First-principles data

[r2SCAN] Na2Ca5I12 (C2/m): enthalpy of formation = -1.76 eV atom⁻¹
[r2SCAN+rVV10] BaMn2Sb2 (I4/mmm): mh* along the heaviest direction = 1.96 m_0, energy separation to the next band at the valence band maximum = 0.36 eV, minimum CB to CB+1 separation ΔE_min around the CBM = 0.02 eV, smallest separation ΔE_min to the next band for near-edge hole states = 0.15 eV
[PBEsol] ScAs (P6_3/mmc): intrinsic resistivity at 300 K = 20.2 uOhm cm; vs observed: ScAs (Fm-3m): resistivity 219 μΩ cm (powder, 300 K, four-lead)
[PBEsol] BaNi2Si (P6_3/mmc): computed band-gap energy = 0.00 eV
[PBE] ZrBr2 (P-3m1), wavelength: 633, thickness: 10: minimum plasma energy over polarizations = 0.42 eV, lowest plasmon energy = 1.99 eV, width of the transparency window above the lowest plasmon = 0.00 eV, width of the spectral range with hyperbolic behavior = 1.53 eV
[r2SCAN+rVV10] RbCu2VS4 (Ama2): minimum optical vibrational frequency = 50 1/cm, highest zone-centre phonon wavenumber with the longitudinal-optical (LO) correction = 499 1/cm, Rb vibrational wavenumber (in phase with its own images) = 68 1/cm
[GW (G0W0@r2SCAN)] Na2Li2CaP2 (R-3m), start: r²SCAN: computed band-gap energy = 2.44 eV
[r2SCAN, from the optical spectrum] θ-CuAl2: conduction-electron plasma energy = 8.73 eV
[r2SCAN+rVV10] BiBrCl2 (Pnma): net spin moment = 0.00 μB per atom
[at 0 K, r2SCAN] NaLiZnS2 (P3m1): largest clamped electro-optic coefficient = 2.06 pm/V, clamped n³r along the optimal direction = 19.4 pm/V, highest ratio of constant-strain n³r to relative permittivity along the field = 2.10 pm/V
[r2SCAN] Si (Ia-3): energy separation from the first inflection point to the first maximum = 2.50 eV
[PBEsol with the coupling to phonons] ZrTi2O (Cmmm): γ = 8.04 mJ/(mol K²)
[r2SCAN+rVV10] GaSbCl (P-3m1): electron effective mass for density of states calculations = 0.46 m_0, m*e along the lightest axis = 0.09 m_0, energy of the next band above the CBM at the same k-point, relative to the CBM = 0.50 eV, valence-band DOS effective mass = 1.28 m_0, hole effective mass in the lightest direction = 0.33 m_0, mh* along the heaviest direction = 10.32 m_0
[r2SCAN] Li6Zr4S11 (C2/m) (remark: without LO-TO splitting): maximum zone-center phonon frequency (no LO-TO splitting) = 418 1/cm
[r2SCAN, with faces that a learned potential relaxed and DFT didn't] LiZnGa (P-6m2): 5 nm particle formation energy from slabs optimized with a machine learning potential rather than DFT = -0.128 eV atom⁻¹
[r2SCAN] Ag4(PO4)I (P2_1/m): mh* along the heaviest direction = 9.57 m_0, energy separation to the next band at the valence band maximum = 0.09 eV, minimum CB to CB+1 separation ΔE_min around the CBM = 1.48 eV, smallest separation ΔE_min to the next band for near-edge hole states = 0.04 eV, splitting between the spin-up and spin-down conduction band minima = 0.00 eV, abs(Ev↑ − Ev↓) = 0.00 eV
[HSE06] HfSiO4 (I41/amd): volume per atom = 10.8 Å³/atom; vs observed: volume 10.73 Å³/atom (diffraction)
[r2SCAN, for one domain at 0 K] CaMgN2H2 (P3m1): magnitude of the longitudinal piezoelectric coefficient d33 along c = 0.7 pC/N
[a calculation of effective masses (r2SCAN on HSE06+D3's structure, without spin-orbit coupling)] CaSnI4 (Pmm2): hole effective mass in the lightest direction = 0.34 m_0, mh* along the heaviest direction = 0.89 m_0, energy separation to the next band at the valence band maximum = 1.04 eV, minimum CB to CB+1 separation ΔE_min around the CBM = 1.26 eV, smallest separation ΔE_min to the next band for near-edge hole states = 0.88 eV, splitting between the spin-up and spin-down conduction band minima = 0.00 eV
[r2SCAN+rVV10] GaHf2SbTe2 (P-4m2): signed distance to the hull of all other phases (positive above) = 12 meV per atom, density of states at the Fermi level = 0.12 per eV per atom
[at 0 K, r2SCAN] NaCa2ScO4 (Fmm2): largest clamped electro-optic coefficient = 6.64 pm/V, clamped n³r along the optimal direction = 44.1 pm/V, highest ratio of constant-strain n³r to relative permittivity along the field = 3.23 pm/V
[HSE06] Cs3Nb(O2)4 (I-42m): computed minimum direct energy gap = 4.83 eV
[r2SCAN+rVV10] BeHI (P2_12_12_1): mean refractive index change per unit pressure = 41.18 10⁻³ per GPa, maximum stress-optic constant C = 17.56 per TPa, max. AOFM for longitudinal acoustic waves = 48.24 10⁻¹⁵ s³/kg, maximum Brillouin figure of merit n⁷p²/(ρv) = 851 10⁻⁹ m² s/kg
[r2SCAN+rVV10] sulvanite Cu3VS4 (P-43m): net spin moment = 0.00 μB per atom